DFT results

| Formula | Symmetry | System | Functional | Remark | Result | lab value |
|---|---|---|---|---|---|---|
| SrCu2GeSe4 | I-42m | - | HSE06 hybrid DFT | - | computed band gap 1.01 eV | - |
| ordered V3Al0.5Ga0.5 | Amm2 | - | DFT-LDA | doubtful: it includes the strain energy of another functional's geometry | formation energy per atom -0.15 eV/atom | - |
| InGa3NSb3 | P3m1 | - | SevenNet-0 (machine-learned potential) | - | lowest optical phonon frequency at Γ (imaginary shown as negative) -180.8 cm⁻¹ | - |
| ordered PbSnTe0.5S0.5Se | Cm | - | r2SCAN-L | doubtful: it includes the strain energy of another functional's geometry | formation energy per atom -0.49 eV/atom | - |
| orthorhombic BaTiO3 | - | - | r2SCAN meta-GGA | - | V/N 13.0 Å³ per atom | volume 12.85 Å³/atom (diffraction) |
| Cu4AuSn | C2 | - | DFT-LDA | - | computed band gap 0.00 eV | - |
| Ba2HfMoO6 | Fm-3m | - | SevenNet-0 (machine-learned potential) | - | V/N 14.6 Å³ per atom | - |
| NbPdSi | Pnma | +2% uniaxial strain along [100] | HSE06 hybrid DFT | - | V/N 15.0 Å³ per atom | - |
| α-GeS | - | under +1.8% shear between [010] and [001] | DFT-LDA | doubtful | electron effective mass 0.27 mₑ | - |
| rhombohedral LaAlO3 | - | - | HSE06 hybrid DFT | - | strong optical absorption onset E_onset at 10 μm⁻¹ 6.219 eV; optical reflectivity at a wavelength of 589 nm 11.63 %; index of refraction at 589 nm 2.035; absorption index k at 589 nm 0.000; index of refraction at 193 nm 2.710; absorption index k at 193 nm 0.269 | refractive index 2 (at 1240 nm, spectroscopic ellipsometry) |
| LaBiO3 | C2/m | - | DD-RSH-CAM | - | computed band gap 3.98 eV | - |
| Ti2Fe2Ir2SnAl | P-4m2 | uniaxially strained by -3% along [110], zero transverse strain | SCAN+rVV10 | - | computed band gap 0.00 eV | - |